Simulation summary

At the DFT-r2SCAN level, La3Al2 in Immm shows a ρ of 5.345 g/cm^3, a nearest-neighbor distance averaged over all atoms of 3.006 Å, a lattice constant a of 5.213 Å, a unit cell dimension b of 7.233 Å, a c lattice constant of 7.757 Å and an average distance from the Al site to its 9 nearest neighbors of 3.263 Å. According to DFT-PBEsol, EuLaZn3In in #156 has a ρ of 7.240 g/cm^3, a nearest-neighbor distance averaged over all atoms of 2.852 Å, a lattice constant a of 4.653 Å, a c lattice constant of 7.361 Å and an average distance from the Eu site to its 14 nearest neighbors of 3.339 Å. According to DFT-r2SCAN, Ti3NbB4 in Cm has a ρ of 5.379 g/cm^3, a nearest-neighbor distance averaged over all atoms of 2.095 Å, a lattice constant a of 6.567 Å, a unit cell dimension b of 6.140 Å, a c lattice constant of 4.587 Å and a lattice angle β of the conventional cell of 111.0 °. Experiment gives unstrained AuIn2 (Fm-3m) a density of 10.3 g/cm³. According to DFT-r2SCAN, blue gold (AuIn2) (-0.75% strain applied along the [110] axis) has a ρ of 9.981 g/cm^3, a nearest-neighbor distance averaged over all atoms of 2.843 Å, a shortest center-to-vertex distance in the Au coordination polyhedron of 2.843 Å, a maximum first-shell Au–neighbour separation r_max of 2.849 Å and a mean transverse strain ε_trans of 0.309 %. According to DFT-r2SCAN, Al3BSbAs3 in Amm2 has a ρ of 4.159 g/cm^3, a nearest-neighbor distance averaged over all atoms of 2.305 Å, a lattice constant a of 3.937 Å, a unit cell dimension b of 7.895 Å, a c lattice constant of 11.26 Å and an average distance from Sb to the nearest atom of 2.367 Å. According to DFT-r2SCAN, BaPbS2 in Pm has a ρ of 5.506 g/cm^3, a nearest-neighbor distance averaged over all atoms of 2.872 Å, a lattice constant a of 4.491 Å, a unit cell dimension b of 4.375 Å, a c lattice constant of 6.273 Å and a lattice angle β of the conventional cell of 91.04 °. According to DFT-HSE06, Ag2HgSiOTe3 in #8 has a ρ of 6.062 g/cm^3, a nearest-neighbor distance averaged over all atoms of 2.294 Å, a lattice constant a of 9.406 Å, a unit cell dimension b of 8.572 Å, a c lattice constant of 7.164 Å and a lattice angle β of the conventional cell of 126.9 °. At the DFT-r2SCAN level, CuGaSeS in #9 shows a ρ of 5.034 g/cm^3, a nearest-neighbor distance averaged over all atoms of 2.318 Å, a lattice constant a of 7.728 Å, a unit cell dimension b of 7.729 Å, a c lattice constant of 6.615 Å and a lattice angle β of the conventional cell of 125.3 °. According to DFT-r2SCAN, MgZn2Al2O6 in #160 has a ρ of 4.410 g/cm^3, a nearest-neighbor distance averaged over all atoms of 1.917 Å, a lattice constant a of 3.109 Å, a c lattice constant of 41.17 Å and an average first-shell bond length around the Al site of 1.937 Å. Experiment gives NbSe2Br2 (C2/m) a = 6.662, b = 11.677, c = 7.083 Å (293 K, X-ray diffraction, on the paper's own axes). According to HSE06+D3, NbSe2Br2 in C2/m has a ρ of 5.224 g/cm^3, a nearest-neighbor distance averaged over all atoms of 2.522 Å, a lattice constant a of 6.638 Å, a unit cell dimension b of 11.62 Å, a c lattice constant of 7.303 Å and a lattice angle β of the conventional cell of 112.0 °. At the DFT-r2SCAN level, Nb3Co in Fm-3m shows a ρ of 8.835 g/cm^3, a nearest-neighbor distance averaged over all atoms of 2.742 Å, a lattice constant a of 6.332 Å and an average distance from the Co site to its 8 nearest neighbors of 2.742 Å. At the DFT-r2SCAN level, Ba2MgSe2I2 in I4/mmm shows a ρ of 4.855 g/cm^3, a nearest-neighbor distance averaged over all atoms of 2.995 Å, a lattice constant a of 5.212 Å, a c lattice constant of 17.89 Å and an average distance from the Se site to its 2 nearest neighbors of 2.606 Å. According to DFT-r2SCAN, ordered Zn0.75Hg0.25Sn2 in #221 has a ρ of 7.187 g/cm^3, a nearest-neighbor distance averaged over all atoms of 2.914 Å, a lattice constant a of 6.776 Å and an average distance from the Hg site to its 8 nearest neighbors of 3.032 Å. According to DFT-HSE06, CsAgO2 in #15 has a ρ of 4.540 g/cm^3, a nearest-neighbor distance averaged over all atoms of 2.243 Å, a lattice constant a of 7.210 Å, a unit cell dimension b of 9.975 Å, a c lattice constant of 5.835 Å and a lattice angle β of the conventional cell of 108.0 °. According to DFT-r2SCAN, Sc2RuIr in #123 has a ρ of 9.658 g/cm^3, a nearest-neighbor distance averaged over all atoms of 2.776 Å, a mean separation ⟨d⟩ between iridium and its 8 closest neighbors of 2.776 Å and a mean separation ⟨d⟩ between ruthenium and its 8 closest neighbors of 2.776 Å. At the DFT-r2SCAN level, ordered Ga0.6Al0.4P in #160 shows a ρ of 3.405 g/cm^3, a nearest-neighbor distance averaged over all atoms of 2.364 Å, a lattice constant a of 3.864 Å, a c lattice constant of 47.30 Å and an average distance from the P site to its 4 nearest neighbors of 2.366 Å. According to DFT-r2SCAN, Re2GaC in #160 has a ρ of 15.22 g/cm^3, a nearest-neighbor distance averaged over all atoms of 2.281 Å, a lattice constant a of 2.853 Å, a c lattice constant of 21.10 Å and an average distance from the Re site to its 3 nearest neighbors of 2.141 Å. At the DFT-HSE06 level, CsRbSr2P2 in P4mm shows a ρ of 3.292 g/cm^3, a nearest-neighbor distance averaged over all atoms of 3.184 Å, a lattice constant a of 5.373 Å, a c lattice constant of 7.958 Å and an average distance from the P site to its 5 nearest neighbors of 3.134 Å. At the DFT-r2SCAN level, ScLaAl2Si2 in #164 shows a ρ of 3.988 g/cm^3, a nearest-neighbor distance averaged over all atoms of 2.647 Å, a lattice constant a of 4.168 Å, a c lattice constant of 8.136 Å and an average distance from the Sc site to its 12 nearest neighbors of 3.017 Å. According to DFT-PBEsol, PdPt3As8 in R-3 has a ρ of 10.00 g/cm^3, a nearest-neighbor distance averaged over all atoms of 2.451 Å, a lattice constant a of 8.468 Å, a c lattice constant of 10.35 Å, a mean separation ⟨d⟩ between platinum and its 6 closest neighbors of 2.497 Å and a mean separation ⟨d⟩ between palladium and its 6 closest neighbors of 2.495 Å. At the DFT-PBEsol level, Pb3Ge2SeTe4 in #160 shows a ρ of 7.711 g/cm^3, a nearest-neighbor distance averaged over all atoms of 3.039 Å, a lattice constant a of 4.337 Å, a c lattice constant of 53.78 Å and an average distance from the Ge site to its 6 nearest neighbors of 2.983 Å. According to DFT-r2SCAN, V2W3 in #166 has a ρ of 14.68 g/cm^3, a nearest-neighbor distance averaged over all atoms of 2.668 Å, a lattice constant a of 4.356 Å, a c lattice constant of 13.49 Å and an average distance from the W site to its 8 nearest neighbors of 2.677 Å. According to DFT-r2SCAN, NiCu2Zn in #225 has a ρ of 9.010 g/cm^3, a nearest-neighbor distance averaged over all atoms of 2.468 Å, a lattice constant a of 5.700 Å and an average distance from the Cu site to its 8 nearest neighbors of 2.468 Å. At the DFT-r2SCAN level, ordered FeAl1.5Ga0.5 in #5 shows a ρ of 5.784 g/cm^3, a nearest-neighbor distance averaged over all atoms of 2.483 Å, a lattice constant a of 4.584 Å, a unit cell dimension b of 7.735 Å, a c lattice constant of 4.819 Å and a lattice angle β of the conventional cell of 118.1 °. At the DFT-r2SCAN level, ordered Ti0.75Hf0.25Zn in #123 shows a ρ of 7.661 g/cm^3, a nearest-neighbor distance averaged over all atoms of 2.720 Å, a lattice constant a of 3.165 Å, a c lattice constant of 12.62 Å and an average distance from the Ti site to its 8 nearest neighbors of 2.706 Å. At the r2SCAN+rVV10 level, BaBi2Se4 in #166 shows a ρ of 6.705 g/cm^3, a nearest-neighbor distance averaged over all atoms of 2.996 Å, a lattice constant a of 4.286 Å, a c lattice constant of 40.68 Å and an average first-shell bond length around the Se site of 3.070 Å. According to DFT-PBEsol, Ca3EuSn8 in #164 has a ρ of 5.742 g/cm^3, a nearest-neighbor distance averaged over all atoms of 2.990 Å, a lattice constant a of 8.999 Å, a c lattice constant of 5.039 Å, a mean separation ⟨d⟩ between calcium and its 6 closest neighbors of 3.200 Å and a mean separation ⟨d⟩ between europium and its 6 closest neighbors of 3.236 Å. According to DFT-r2SCAN, Cs2LiGaCl6 in #164 has a ρ of 3.337 g/cm^3, a nearest-neighbor distance averaged over all atoms of 2.647 Å, a lattice constant a of 7.246 Å, a c lattice constant of 6.076 Å and an average distance from the Ga site to its 6 nearest neighbors of 2.383 Å. At the DFT-r2SCAN level, HgBe4S5 in #119 shows a ρ of 4.034 g/cm^3, a nearest-neighbor distance averaged over all atoms of 2.162 Å, a lattice constant a of 3.532 Å, a c lattice constant of 26.19 Å and an average distance from the Be site to its 4 nearest neighbors of 2.126 Å. At the DFT-r2SCAN level, Ca3Ag2Ga in #65 shows a ρ of 4.540 g/cm^3, a nearest-neighbor distance averaged over all atoms of 3.158 Å, a lattice constant a of 5.237 Å, a unit cell dimension b of 15.67 Å, a c lattice constant of 3.616 Å and an average distance from the Ga site to its 8 nearest neighbors of 3.166 Å. At the DFT-r2SCAN level, Ga3Al4Sb7 in #160 shows a ρ of 4.749 g/cm^3, a nearest-neighbor distance averaged over all atoms of 2.663 Å, a lattice constant a of 4.357 Å, a c lattice constant of 74.61 Å and an average distance from the Sb site to its 4 nearest neighbors of 2.667 Å. At the DFT-HSE06 level, Sr2Ca2Cd2P2BiSb in #8 shows a ρ of 4.997 g/cm^3, a nearest-neighbor distance averaged over all atoms of 2.835 Å, a lattice constant a of 16.83 Å, a unit cell dimension b of 4.467 Å, a c lattice constant of 7.718 Å and a lattice angle β of the conventional cell of 90.38 °.